Computed values

GGA-PBE gives AgInPCl (P-6m2) a ρ of 4.523 g/cm3, an average nearest-neighbour interatomic distance of 2.696 Å, a unit-cell parameter a of 4.669 Å, a cell parameter along the c axis of 5.621 Å and a mean bond length between the Ag site and its 2 nearest neighbours of 2.696 Å.
GGA-PBE predicts that tin monocarbide (P63mc) has a ρ of 6.602 g/cm3, an average nearest-neighbour interatomic distance of 2.201 Å, a unit-cell parameter a of 3.595 Å, a cell parameter along the c axis of 17.63 Å and a mean bond length between the Sn site and its 4 nearest neighbours of 2.202 Å.
GGA-PBE gives In2GaSbAs2 (P3m1) a ρ of 5.300 g/cm3, an average nearest-neighbour interatomic distance of 2.647 Å, a unit-cell parameter a of 4.382 Å, a cell parameter along the c axis of 21.52 Å and a mean bond length between the Sb site and its 4 nearest neighbours of 2.745 Å.
GGA-PBEsol predicts that NiY (Pm-3m) has a ρ of 6.625 g/cm3, an average nearest-neighbour interatomic distance of 2.886 Å, a unit-cell parameter a of 3.332 Å and a shortest distance between nickel and a neighbouring atom of 2.886 Å.
PBE+D3(BJ) predicts that VInO2Se2 (P-6m2) has a ρ of 6.184 g/cm3, an average nearest-neighbour interatomic distance of 2.415 Å, a unit-cell parameter a of 2.841 Å, a cell parameter along the c axis of 13.67 Å and a mean bond length between the O site and its 3 nearest neighbours of 1.989 Å.
PBE+D3(BJ) predicts that ordered AlSe0.25S0.75 (P-3m1) (P-3m1 order with 17% unlike pairs) has a ρ of 2.646 g/cm3, an average nearest-neighbour interatomic distance of 2.346 Å, a unit-cell parameter a of 3.592 Å and a cell parameter along the c axis of 31.80 Å.
GGA-PBEsol gives LiO4I (I41/a) a ρ of 4.556 g/cm3, an average nearest-neighbour interatomic distance of 1.858 Å, a unit-cell parameter a of 4.917 Å, a cell parameter along the c axis of 11.93 Å and a mean bond length between the Li site and its 8 nearest neighbours of 2.371 Å.
r2SCAN meta-GGA gives cubic perovskite caesium tin iodide a ρ of 4.316 g/cm3, an average nearest-neighbour interatomic distance of 3.380 Å, a unit-cell parameter a of 6.243 Å and a mean bond length between the Cs site and its 12 nearest neighbours of 4.414 Å. Experiment gives it a = 6.219 Å (α, cubic perovskite, high-temperature phase, stable above 426 K).
GGA-PBEsol gives GdS (Fm-3m) (remark: not the ground state) a ρ of 7.464 g/cm3, an average nearest-neighbour interatomic distance of 2.762 Å, a unit-cell parameter a of 5.523 Å and a mean bond length between the Gd site and its 6 nearest neighbours of 2.762 Å. Experiment gives it a density of 7.26 g/cm³ (cubic) and a = 5.56 Å.
GGA-PBEsol predicts that Bi2Sn6AuNi (P2) has a ρ of 9.373 g/cm3, an average nearest-neighbour interatomic distance of 2.744 Å, a unit-cell parameter a of 6.489 Å, a cell length b of 6.494 Å, a cell parameter along the c axis of 6.617 Å and a conventional-cell β of 118.3 deg.
GGA-PBEsol predicts that ZnPbSe2 (R-3m) has a ρ of 7.809 g/cm3, an average nearest-neighbour interatomic distance of 2.764 Å, a unit-cell parameter a of 3.983 Å, a cell parameter along the c axis of 19.99 Å and a mean bond length between the Se site and its 3 nearest neighbours of 2.679 Å.
GGA-PBEsol predicts that ordered Hf0.5Zr0.5O2 (P21/c) has a ρ of 7.333 g/cm3, an average nearest-neighbour interatomic distance of 2.085 Å, a unit-cell parameter a of 5.816 Å, a cell length b of 4.841 Å, a cell parameter along the c axis of 5.816 Å and a conventional-cell β of 112.6 deg.
GGA-PBEsol gives Al2CuAgSe4 (I-4) a ρ of 4.956 g/cm3, an average nearest-neighbour interatomic distance of 2.429 Å, a unit-cell parameter a of 5.717 Å, a cell parameter along the c axis of 11.10 Å and a mean bond length between the Al site and its 4 nearest neighbours of 2.410 Å.
GGA-PBEsol gives Al2YScO6 (I-42m) a ρ of 4.885 g/cm3, an average nearest-neighbour interatomic distance of 1.935 Å, a unit-cell parameter a of 5.142 Å, a cell parameter along the c axis of 7.297 Å and a mean bond length between the Sc site and its 12 nearest neighbours of 2.585 Å.
GGA-PBEsol gives ordered Hf0.5Ti0.5O2 (P-421m) a ρ of 7.088 g/cm3, an average nearest-neighbour interatomic distance of 1.969 Å, a unit-cell parameter a of 4.704 Å, a cell parameter along the c axis of 6.149 Å and a mean bond length between the Ti site and its 6 nearest neighbours of 1.971 Å. In the lab, Hf0.5Ti0.5O2 (Pbcn) shows a density of 7.21 g/cm³.
GGA-PBEsol gives GaCN2 (P63/mmc) a ρ of 4.237 g/cm3, an average nearest-neighbour interatomic distance of 1.484 Å, a unit-cell parameter a of 3.218 Å, a cell parameter along the c axis of 9.592 Å and a mean bond length between the Ga site and its 6 nearest neighbours of 2.184 Å.